Simulation summary

[r2SCAN meta-GGA] Tm-Fe-Rh compound TmFeRh2 (space group Fm-3m, #225) (remark: 4f moments left out): largest atomic magnetic moment = 3.54 μB, magnetic polarization J = 0.81 T, unsigned degree of spin polarisation at E_F = 72 %, FM stabilisation energy against the most favourable competing order = 76 meV per magnetic atom
[r2SCAN meta-GGA] Ca122 (space group I4/mmm, #139): largest atomic magnetic moment = 2.80 μB, magnetic polarization J = 0.00 T, unsigned degree of spin polarisation at E_F = 0.00 %, FM stabilisation energy against the most favourable competing order = -141 meV per magnetic atom [experiment: ordered moment = 0.8 μB (for Fe)]
[r2SCAN meta-GGA] Fe-Co-Rh compound Fe3Co3Rh2 (space group R-3m, #166): largest atomic magnetic moment = 3.19 μB, magnetic polarization J = 1.98 T, unsigned degree of spin polarisation at E_F = 60 %, FM stabilisation energy against the most favourable competing order = 189 meV per magnetic atom
[r2SCAN+U] Cs2NiFeO4 (cesium nickel iron oxide) (space group P-1, #2): largest atomic magnetic moment = 3.61 μB, magnetic polarization J = 0.00 T
[HSE06 hybrid DFT] Li4MnO7Si2 (space group Cc, #9): largest atomic magnetic moment = 4.04 μB, magnetic polarization J = 0.40 T, FM stabilisation energy against the most favourable competing order = -1 meV per magnetic atom
[r2SCAN meta-GGA] YThCo3 (space group Immm): largest atomic magnetic moment = 1.48 μB, magnetic polarization J = 0.35 T, unsigned degree of spin polarisation at E_F = 28 %, FM stabilisation energy against the most favourable competing order = 9 meV per magnetic atom
[r2SCAN meta-GGA] strontium iron tungstate (space group P21/c, #14): largest atomic magnetic moment = 3.65 μB, magnetic polarization J = 0.38 T, unsigned degree of spin polarisation at E_F = 100 %, FM stabilisation energy against the most favourable competing order = 42 meV per magnetic atom [experiment: ordered moment = 3.86 μB (for Fe, 10 K, neutron powder diffraction)]
[r2SCAN+rVV10] GaNbWS5 (gallium niobium tungsten sulfide) (space group P63mc, #186) (remark: the magnetic order is undecided): largest atomic magnetic moment = 0.24 μB, magnetic polarization J = 0.03 T, unsigned degree of spin polarisation at E_F = 74 %, FM stabilisation energy against the most favourable competing order = -2 meV per magnetic atom